DFT results

crystal; symmetry; case; functional; mean atomic volume [A^3/atom]; experimental value
triclinic CaC2N2SeS; P-1; -; DFT-HSE06; 19; -
tetragonal Zr3S2; I4/mmm; -; HSE06+D3(BJ); 18; -
orthorhombic LiC2N3; Cmcm; -; DFT (LDA); 10; -
KInO2; P63/mmc; +2% biaxial strain in the (11-20) plane; N12; 15; -
calcium ferrite-type strontium indate; -; +1.2% uniaxial strain along [001]; r2SCAN+rVV10; 13; unstrained SrIn2O4 (Pnma): volume = 13.10 Å³/atom (diffraction)
cubic ZrAuCu4; F-43m; -1.6% biaxial strain in the (111) plane; PET-MAD-S 1.6 (machine-learned potential); 13; -
monoclinic LuBrI2; P21/m; -; rVV10; 36; -
trigonal CaMg5As4; P-3m1; -3% biaxial strain in the (10-10) plane; MACE-MPA-0 (machine-learned potential); 22; -